Calculated properties

DFT-PBE run on HfSnSe₄ (0 0 1) surface [I4₁/a], 13.7 Å film finished: electron work function = 5.94 eV
DFT (LDA) run on GeSb₂Se₂Te₂ [R3̄m], bromine incorporated on the selenium sublattice (Br_Se), 1 in 8 finished: DOS within ~0.4 eV of E_F = 0.429 states/eV per atom
DFT-r2SCAN run on Zr₂TiNb₃ [P6̄m2] finished: calculated E_g = 0.00 eV
DFT-PBEsol run on HfZrTi₂O₈ [Pm], neutral vacant oxygen site (Vac_O) (site 8 of 8), 24-atom cell finished: mean radial displacement of the defect's first coordination shell (positive outward) = 0.030 Å, largest displacement magnitude among host-lattice atoms = 0.192 Å
HSE03 run on TiTaO₄ [I4₁md] finished: highest spin moment of any atom = 0.670 Bohr magnetons
DFT-r2SCAN run on CoPd (1 1 0) surface [Pmmm], 8.5 Å film finished: net spin moment = 1.14 μB per atom
DFT-PBEsol run on Zr₂InN [P6₃/mmc] finished: DOS within ~0.4 eV of E_F = 0.396 states/eV per atom
PBE+D4 run on In₆AsP₂Sb₃ (101̄0) surface [P31m], 20.1 Å film (remark: doubtful: it includes the strain energy of another functional's geometry) finished: E_surf = 0.47 J/m2
DFT (LDA) run on Ba2ZrPbO6 [I4/m] (remark: doubtful) finished: direction-averaged hole mass m_h (harmonic mean) = 2.827 m_e
DFT-PBE run on ZnP2O6 [C2/c] finished: volume per atom = 12.0 A^3/atom [experimental value: volume 11.31 Å³/atom (diffraction)]
DFT-PBEsol run on Ag₅PS₄Cl₂ [Amm2], bromine incorporated on the sulfur sublattice (Br_S) (4-fold site), 1 in 12 finished: highest spin moment of any atom = 0.159 Bohr magnetons
DFT-r2SCAN run on tetragonal WSi₂, tin incorporated on the silicon sublattice (Sn_Si), 1 in 18 finished: DOS within ~0.4 eV of E_F = 0.105 states/eV per atom
DFT-PBE run on GaAl₃Sb₄ (112̄0) surface [R3m], 8.8 Å film finished: CBM depth below vacuum = 4.03 eV
MACE-MPA-0 (machine-learned potential) run on Nb₄AsP₃ [Pmm2], neutral vacant phosphorus site (Vac_P) (site 3 of 3), 32-atom cell, from the pure elements finished: ΔE_f = 3.53 eV
DFT-PBEsol run on B2 AuMg (1 1 0) surface, 4.6 Å film finished: electron work function = 3.98 eV
DFT-r2SCAN run on Bi₂Sb₄TeSe₈, free-standing 2D crystal finished: CBM depth below vacuum = 4.90 eV